DFT results

W₂InCuO₈ in No. 15
functional: DFT-r2SCAN
volume: 11.6 Å³ per atom
experimental value: volume = 11.68 Å³/atom (diffraction)

CaCu6Si2 in P4/mmm
functional: DFT-r2SCAN
volume: 14.1 Å³ per atom